Calculated properties

According to DFT-HSE06, tetragonal BaSr2Ca3 [P4/mmm] (under biaxial strain of +2% in the (100) plane) has a calculated band gap of 0.0 eV.
According to DFT-HSE06, α′-Ag3In [Pm-3m] (+3.6% uniaxial strain along [111]) has a calculated band gap of 0.0 eV.
According to HSE06+D3(BJ), ethylene glycol (C2H6O2) has a calculated band gap of 7.4 eV.
According to DFT-HSE06, HP3-silicon disulfide (applied [110]–[001] shear of +3.6%) has a calculated band gap of 4.3 eV.
According to DSH, tetragonal CaIn2O4 (calcium indate) [I4/mmm] has a calculated band gap of 2.7 eV. When CaIn2O4 (orthorhombic, Pnma) is measured, the band gap is 3.88 eV (powder, diffuse reflectance).
According to DFT-PBEsol, monoclinic BaAu2Pb2 [P21/m] has a calculated band gap of 0.0 eV.
According to DFT-PBEsol, orthorhombic FePt3B4 [Pmm2] has a calculated band gap of 0.0 eV.
At the DFT-r2SCAN level, monoclinic Cu2HgGeSe3Te [Cm] (under uniaxial strain of +3.6% in the [010] direction) shows a calculated band gap of 0.0 eV.
At the DFT-HSE06 level, La2NiAl4Ge2 [I4/mmm] shows a calculated band gap of 0.0 eV.
According to DFT-PBEsol, monoclinic Pt2Ru2GeSi3 [Pm] (fixed Pt2Ni2GeSi3 cell) has a calculated band gap of 0.0 eV.
At the rev-vdW-DF2 level, tetragonal indium monotelluride [I4/mcm] (under uniaxial strain of +1.6% in the [001] direction) shows a calculated band gap of 0.0 eV. In experiments on unstrained InTe (I4/mcm), the band gap is 0.22 eV (polycrystal, optical absorption).
According to r²SCAN50, orthorhombic InS (indium monosulfide) [Pnnm] (under uniaxial strain of +1.5% in the [001] direction) has a calculated band gap of 4.8 eV. In experiments on unstrained InS (Pnnm), the band gap is 1.9 eV (single crystal, 300 K, optical measurements).
At the DFT-r2SCAN level, rhombohedral BaHfP2 [R-3m] shows a calculated band gap of 0.0 eV.
At the rev-vdW-DF2 level, C28H14Cl2N4 [P-1] (+2.25% biaxial strain in the (001) plane, other dimensions held) (remark: doubtful: the gap is so narrow that the bands may be crossed or inverted) shows a calculated band gap of 0.1 eV.
At the SOGGA11-X level, orthorhombic Na2CdSiSeS3 [Cmc21] shows a calculated band gap of 5.1 eV.
At the PBEsol+DMFT level, cubic Mn2CoGe [F-43m] (at a pressure of 8 GPa) shows a calculated band gap of 0.0 eV.